HgZn4BeTe6 in Cm, (100) surface by r2SCAN+rVV10 -> γ_surf 0.37 J/m2
Y2HfS5 in Pnma by r2SCAN -> E_form -2.17 eV per atom
CaRh3Ga2 in P6/mmm, (30-31) surface by PBEsol -> work function φ 4.17 eV
Hg2(BF4)F3 in R-3 by HSE06+D3 -> calculated smallest direct gap 3.66 eV, calculated Eg^SOC 3.56 eV, theoretical density 5.42 g/cm3, ΔE vs. competing phases 39 meV atom⁻¹
DyY3S6 in P2_1/m by the study of doping limits (r2SCAN+rVV10, against HSE06's band edges) -> n-type doping limit below the conduction band minimum -1.05 eV, p-type doping limit above the VBM 0.01 eV
Al8C3N4 in R-3m by HSE06 -> cell volume per atom 11.0 Å³ per atom; vs lab value: volume = 10.93 Å³/atom (diffraction)
NiAl2O4 spinel by r2SCAN -> E_form -2.64 eV per atom; vs lab value: formation enthalpy = -459.25 kcal/mol, or -2.845 eV/atom (298 K)
MnFe5Al6 in Cmmm by r2SCAN -> shear elastic modulus 70 GPa, Young's modulus 178 GPa
RbDy2CuS4 in Cmcm, (130) surface, alt. termination by r2SCAN+rVV10 -> γ_surf 0.76 J/m2
Zr4GeTa2O14 in C2/c by r2SCAN -> shear elastic modulus 75 GPa, Young's modulus 195 GPa
Zn2SiO4-I by r2SCANh -> calculated smallest direct gap 4.48 eV, theoretical density 4.28 g/cm3, ΔE vs. competing phases -39 meV atom⁻¹; vs lab value: band gap = 5.4 eV (willemite), density = 4 g/cm³ (willemite)
Sb2O3 in Pccn by r2SCANh -> net magnetization 0.00 μB per atom
CaCeHfPN5 in Fmmm, (111) surface by r2SCAN -> γ_surf 1.46 J/m2
Y(BF4)3 in P3_121 by r2SCAN -> calculated band gap 7.12 eV
AlHfSbO6 in P4_2nm by r2SCAN -> EST(h⁺) 0.34 eV, self-trapped hole level depth 1.58 eV
LiMgCd2InS5 in Pm by r2SCAN+rVV10 -> E_form -1.00 eV per atom